Compound & Space group & Case & experiment & Method & Remark & Result \\
\hline
amorphous In-Ga oxide (In:Ga = 1:1) & - & O atom (bonded to 4 In; 3.76 Å from the defect) at an O vacancy (charge +2; the missing O was bonded to 2 In and 1 Ga; nearest metals Ga at 2.5 Å, In at 2.5 Å, In at 2.6 Å, Ga at 2.7 Å and In at 3.4 Å) & - & DFT-r2SCAN & not checked against measurements; a learned potential made the glass; without the cell's charged background, about 0.2 eV higher per unit of positive charge; with the core hole its sign may differ & O 1s XPS binding energy shift (initial-state approximation) referenced to the mean of all O sites in the defect-free film 0.03 eV; initial-state chemical shift of the O 1s XPS binding energy from the same atom's defect-free value -0.14 eV \\
the gas-phase reaction HCl → Cl + H & - & - & - & ωB97M-V//PBE0-D3(BJ) & not checked against measurements & reaction enthalpy ΔrH at T = 298 K 431.5 kJ mol⁻¹ \\
hydroxyl-covered β-Ga₂O₃(010) slab with 5.8 terminal and 5.8 bridging OH per nm² of surface & - & N atom (in C9H24HfN3; bonded to 2 C and Hf; one of 3 alike) of the adsorbed product of the step O-H* + Hf(NEtMe)4 → O-Hf(NEtMe)3* + HNEtMe, surface coverage 0.73 nm⁻² & - & r2SCAN ΔSCF on r2SCAN+rVV10 geometries & not checked against measurements; the product may have lower forms & change in N 1s binding energy from its value for N bonded to 2 C and one Hf in tetrakis(ethylmethylamido)hafnium(IV) vapour -1.00 eV; N 1s BE shift due to initial-state effects, relative to N coordinated by 2 C and Hf in gas-phase TEMAH -0.21 eV; screening contribution to the N 1s binding energy shift with respect to N bound to 2 C and Hf in gaseous TEMAH -0.79 eV \\
isolated system of one neutral indium atom and one neutral xenon atom & - & lowest electronic state found, relative to the separated-atom limit & - & scalar-relativistic CCSD(T) & not checked against measurements; less sure, as one determinant describes the pair poorly & interatomic potential at 0.6 Å 2049.4 eV; interatomic potential at 0.8 Å 765.9 eV \\
non-crystalline InGaZnO₄ formed by cooling at 3 kelvin per picosecond & - & O atom (bonded to 1 Ga and 3 Zn at 1.88 to 2.09 Å), pristine, quenched model 8 & - & DFT-r2SCAN & such values missed their lab check; a learned potential made the glass & ¹⁷O quadrupole coupling constant (C_Q) 1.92 MHz; asymmetry parameter η of the electric field gradient tensor 0.53 \\
wurtzite ZnO & P63mc & Mg on Zn's site next to a vacancy of Zn, charge +1, spin 3/2, about Cs symmetry, nucleus: Zn with 4 O at 1.94 to 2.01 Å, 3.97 Å from the atom with the most spin, mean of 2 alike & - & DD-PBE0 on HSE06 geometries & - & eQV_zz/h (⁶⁷Zn) 17.6 MHz; site spin magnetisation (Voronoi-cell integration) 0.006 electrons \\
polar orthorhombic (Pca21) HfO2 with Si on 6.25% of the cation sites & - & (111) film at +2% biaxial strain, one quasi-random Hf30Si2O64 cell, uniform polarization reversal through the tetragonal structure & - & r2SCAN+rVV10 & the polar phase is strongly distorted; the tetragonal structure is distorted & average displacement of the anions with respect to the cations 0.373 angstrom; mean effective charge of an anion over its switching displacement -1.90 e \\
monoclinic arsenic telluride & - & substitutional zirconium impurity at the arsenic site (Zr_As), 4i site, CN = 6 (Te), mean d = 2.87 Å & - & r2SCAN+rVV10 with HSE06 band edges & not converged with the cell's size; spin-orbit coupling matters here, and is left out; less sure for a partly filled d or f shell; a charge may not be stable; this method missed its lab check & transition level ε(+/-) measured from the VBM 0.73 eV; transition level ε(+/-) measured down from the CBM 0.03 eV \\
gaseous NF & - & name: nitrogen monofluoride & - & ωB97M-V//ωB97X-D3(BJ) & - & N-centred 2p character of the orbital holding the additional electron in the structurally relaxed anion 90 %; F-centred 2p character of the orbital holding the additional electron in the structurally relaxed anion 8 %; root-mean-square orbital radius r_rms of the excess electron (relaxed anion) 1.2 angstrom \\
full-Heusler Ga₂LiRh & - & - & a = 6 Å (single crystal, 295 K, single-crystal X-ray diffraction) & DFT-r2SCAN & - & unit-cell edge length a 6.007 angstrom \\
4H-silicon carbide & P6₃mc & substitutional magnesium impurity at the silicon site (Mg_Si), 4H polytype, charge +1, spin 3/2, on the quasi-cubic site of Si, about C3v symmetry, nucleus: C with 4 Si at 1.88 to 1.90 Å, 2.93 Å from the atom with the most spin, mean of 3 alike & - & r2SCAN on HSE06 geometries & in a test radical the isotropic part was over 25% off the all-electron value & isotropic ¹³C hyperfine coupling constant 4.76 MHz; dipolar ¹³C hyperfine coupling constant T (A∥ = a_iso + 2T) 2.02 MHz \\
gaseous MoH2Cl2 & - & name: dichlorodihydridomolybdenum & - & binary-encounter-Bethe (BEB) theory on Hartree-Fock orbitals with an ωB97M-V threshold & not checked against measurements; Hartree-Fock's electronic state may differ from DFT's & Maxwellian electron-impact ionization rate coefficient at Te = 2 eV 1.9e-16 m³/s; Maxwellian electron-impact ionization rate coefficient at Te = 3 eV 1.8e-15 m³/s; Maxwellian electron-impact ionization rate coefficient at Te = 5 eV 1.4e-14 m³/s; Maxwellian electron-impact ionization rate coefficient at Te = 10 eV 7.6e-14 m³/s \\
N-segregated Ir(111)/Ti(0001) coincidence interface & - & 1 solute per 1.02 nm², 16:13 surface unit cell match, twist angle 13.9°, Ti strain 2.7% and 2.7% & - & RPBE & the same calculation in r2SCAN missed its lab check; an idealized interface, with no sites tried inside the Ti; the interface's composition is only metastable; a lower structure may exist; the conductor would break within itself first & free-surface minus interface segregation energy per solute atom (Rice-Wang, negative = embrittling), with the solute on the Ti fracture surface -1.05 eV \\
β-silicon nitride & - & substitutional carbon impurity at the silicon site next to a substitutional germanium impurity at the silicon site (C_Si–Ge_Si), charge 0, Cs symmetry, local vibrational mode: the highest of 4, mostly of atoms other than the defect's C, in a phonon gap & - & PBEsol at r2SCAN's lattice & its lab check passed, but had no case like this & harmonic wavenumber ν̃ 810 cm^-1 \\
bare Ir(111) & - & surface Ir atom (bonded to 9 Ir, and to F of the adsorbate; level with the adsorbate-free surface's top heavy atom; one of 3 alike) beside reacted ClF3 (split into Cl (on Ir) and 3 × F (on Ir)), coverage 0.98 per nm² & - & RPBE ΔSCF on r2SCAN+rVV10 geometries & its lab check passed, but had no case like this; other products may be lower & EB(Ir 4f7/2) (EF = 0, calibrated to one experimental line) 60.93 eV; Ir 4f7/2 core-level shift with respect to the substrate line 0.13 eV \\
aqueous cleavage of the Ge-F bond of [GeF5-F]²⁻ by water & - & 3 further explicit waters, in pure water, dissociative path & - & B3LYP-D4/C-PCM & this method missed its lab check; continuum solvation is poor at so high a charge & ΔG at 25 °C from the lower to the upper of the two points defining the ωB97M-V barrier 93.5 kJ mol⁻¹ \\
rhodium & Fm-3m & suspended (110)-oriented film, 0.94 nm in thickness,, 7-layer slab at 300 K, current in the [1-10] direction & - & PBEsol on rescaled r2SCAN geometries & not checked against measurements; functionals differ widely on its moments & width-normalised Sharvin conductance GSh/W 22.4 G₀/nm; specific ballistic conductance Gb/A 1.85 ×10¹⁵ S/m²; ballistic conductance per unit area normalised by its bulk value 0.797; conductivity relative to bulk at the same constant relaxation time 0.581 \\
amorphous indium gallium zinc oxide with an atomic ratio of In:Ga:Zn = 2:1:2 & - & O atom (bonded to 3 In and 1 Ga; 3.11 Å from the defect) at an O vacancy (charge 0; the missing O was bonded to 1 In, 1 Ga and 2 Zn; nearest metals Zn at 1.6 Å, Ga at 1.8 Å, Zn at 1.8 Å, In at 2.9 Å and Zn at 3.4 Å) & - & HSE06 on r2SCAN geometries & such values missed their lab check; a learned potential made the glass & ¹⁷O quadrupole coupling constant (C_Q) 2.55 MHz \\
gas-phase dissociative electron attachment e⁻ + Mg(NEtMe)(OH) → Mg(NEtMe) + OH⁻ & - & - & - & r2SCAN-D4//ωB97X-D3(BJ) & not checked against measurements & 0 K thermochemical limit for the reaction 2.89 eV \\
interstitial H near the interface of SiO2 on the polar faces of 4H-SiC (model 3) & - & 5.0 Å into the 4H-SiC from interface 1, the Si face, (0001), of 4H-SiC against SiO2, bonded to 1 C + 1 Si at charge +1, bonded to 4 Si at charge -1 & - & DFT-r2SCAN & one site in one model; a metastable level in HSE06; the same calculation in HSE06 missed its lab check & +1/0 trap level above the valence band edge of 4H-SiC 2.12 eV \\
aqueous cleavage of the Si-N bond of Si(NH2)3-N(SiH3)2 (a cluster model of silicon nitride) by NH2OH (by its O) & - & 3 extra explicit H2O, [etchant] = 1 M, associative pathway & - & PBE0-D3(BJ)/SMD//B3LYP-D4 & this method missed its lab check; ωB97M-V's Si-N barriers are far below those from measured etch rates & overall free-energy barrier ΔG‡ (25 °C, largest climb from the reactants or any earlier minimum) 66.4 kJ mol⁻¹; log10 of the pseudo-first-order Eyring rate constant per bond in s⁻¹ at 25 °C and 1 mol/L etchant 1.2 \\
6-atom molybdenum nucleus on the clean monoclinic HfO₂(-111) surface & - & lowest total energy among the structures sampled, no cluster-surface reaction & - & rev-vdW-DF2 & the same calculation in r2SCAN+rVV10 missed its lab check & E/atom above the bulk metal 2.17 eV; E_bind per atom, free-atom reference (positive = stable) 4.59 eV; ΔE of fission into supported clusters of size 4 and 2 3.42 eV; ΔE of fission into supported clusters of size 3 and 3 3.85 eV \\
amorphous indium gallium zinc oxide with an atomic ratio of In:Ga:Zn = 4:1:1 & - & metal with a share of the trapped electrons at an O vacancy holding one H (charge -1; with two electrons trapped on metals) & - & HSE06 on r2SCAN geometries & such values missed their lab check, which had only other elements; a learned potential made the glass; most sites may ionize in a larger cell; some sites aren't minima in HSE06; some sites include a lasting rearrangement of the glass; most sites are probably less stable than at charge +1 & unsigned ¹¹⁵In QCC (C_Q), avg. of 13 In sites 230 MHz; minimum magnitude of the ¹¹⁵In quadrupolar coupling constant C_Q over 13 In sites 117 MHz; max. absolute ¹¹⁵In QCC (C_Q, 13 In sites) 361 MHz; variability (1 SD) in the magnitude of the ¹¹⁵In QCC (C_Q) across 13 In-occupied sites 77 MHz; average magnitude of C_Q = e²qQ/h for ¹¹⁵In over the 3 sites with In–O coordination number 3 208 MHz; average magnitude of C_Q = e²qQ/h for ¹¹⁵In over the 6 sites with In–O coordination number 4 272 MHz \\
gas-phase dissociative electron attachment e⁻ + TaMeCl4 → TaCl4⁻ + CH3 & - & - & - & ωB97M-V//ωB97X-D3(BJ) & not checked against measurements; a ground state's spin is unsure & 0 K thermochemical limit for the reaction 0.36 eV \\
diamond cubic silicon & Fd-3m & tin–vacancy pair (Sn_Si–Va_Si), charge +1, spin 1/2, about C2h symmetry, nucleus: Si with 3 Si at 2.35 to 2.39 Å and 1 Sn at 2.87 Å, with the most spin, mean of 2 alike & - & r2SCAN on HSE06 geometries & sensitive to the k-mesh; the isotropic part lacks core polarization & isotropic hyperfine interaction with the ²⁹Si nucleus -154 MHz; ²⁹Si anisotropic HFCC A_aniso (A∥ = A_iso + 2A_aniso) -21.7 MHz \\
amorphous Ga-Zn mixed oxide with a molar Ga-to-Zn ratio of 2:1 & - & Ga atom (bonded to 4 O; 3.53 Å from the defect) at an O vacancy (charge +2; the missing O was bonded to 2 Ga and 2 Zn; nearest metals Ga at 1.8 Å, Zn at 2.3 Å, Zn at 2.6 Å, Ga at 2.6 Å and Zn at 3.0 Å) & - & HSE06 on r2SCAN geometries & such values missed their lab check; a learned potential made the glass; includes a lasting rearrangement of the glass & C_Q (e²qQ/h) of ⁷¹Ga 23.3 MHz \\
polar Pca2₁ phase of Hf₀.₅Zr₀.₅O₂ with 12.5 cat.% Al and 12.5 cat.% Ta & - & no applied stress, random alloy modelled by one Hf₁₂Zr₁₂Al₄Ta₄O₆₄ SQS, single-domain, axis convention: 1 the longest axis, 3 parallel to P on the fluorite-referenced branch & - & DFT-PBEsol & not checked against measurements & elastic modulus C11 200 GPa; elastic modulus C22 337 GPa; elastic modulus C33 314 GPa; elastic modulus C23 92 GPa; elastic modulus C13 20 GPa; elastic modulus C12 65 GPa \\
N_S in free-standing monolayer 2H-MoS₂ under 2% biaxial tensile strain & - & - & - & r2SCAN+rVV10 with spin–orbit coupling & such values missed their lab check & transition level ε(+/0) measured from the VBM -0.14 eV; donor ionization energy (+/0) 1.43 eV; vacuum-referenced (+1/0) charge transition level -6.15 eV; acceptor ionization energy (0/-) 0.78 eV; transition level ε(0/-) measured down from the CBM 0.51 eV; vacuum-referenced (0/-1) charge transition level -5.23 eV \\
surface reaction SiIOH(ad) → OH(ad) + SiI(ad) on Si-terminated MoSi₂(10-11) (hexagonal phase) & - & - & - & harmonic transition-state theory on rev-vdW-DF2 & this method missed its lab check on barriers & lg(k_fwd/s⁻¹) at 200 °C 10.7; lg(k_fwd/s⁻¹) at 300 °C 11.1; lg(k_fwd/s⁻¹) at 400 °C 11.3; base-10 logarithm of the per-site reverse rate constant in s⁻¹ at 300 °C and unit coverages 8.5 \\
bare Ru(0001) versus methylated amorphous SiO2 (a model of SiOCH), with 2.8 Si-CH3 and 1.4 OH per nm² & - & initial uptake of tricarbonyl(trimethylenemethane)ruthenium after the inhibitor aniline (100 Pa; a layer with a one-molecule gap in each cell wherever it stays), precursor at 10 Pa & - & transition-state theory on rev-vdW-DF2//r2SCAN+rVV10 (no better than guessing on published processes) & this method missed its lab check on sticking probabilities; first steps on ideal surfaces, not a film's selectivity; one patch of a glass that a learned potential made; the slab may have a lower form; this approach missed its lab check on selectivity; uptake on Ru(0001) may be too high; uptake on SiOCH is rough & log10[uptake rate on Ru(0001) / uptake rate on SiOCH] at 150 °C 11.3 \\
tmeda adsorbed on Si-terminated CoSi2(111) precovered with 2.7 Co per nm² & - & 1.12 nm² cell, tmeda: tetramethylethylenediamine & - & RPBE//rev-vdW-DF2 & the same calculation in rev-vdW-DF2 missed its lab check on clean surfaces & E_ads (negative if bound) -0.62 eV; change in adsorption energy relative to the clean surface (positive = weaker binding) -0.67 eV \\
gaseous RuCp(dmpd) & - & name: (cyclopentadienyl)(2,4-dimethylpentadienyl)ruthenium & - & r2SCAN-D4//ωB97X-D3(BJ) & not checked against measurements; the ion is at best metastable & adiabatic electron affinity (anion optimises to a rearranged structure) -0.37 eV; E(neutral) − E(anion) at the rearranged anion geometry 1.24 eV \\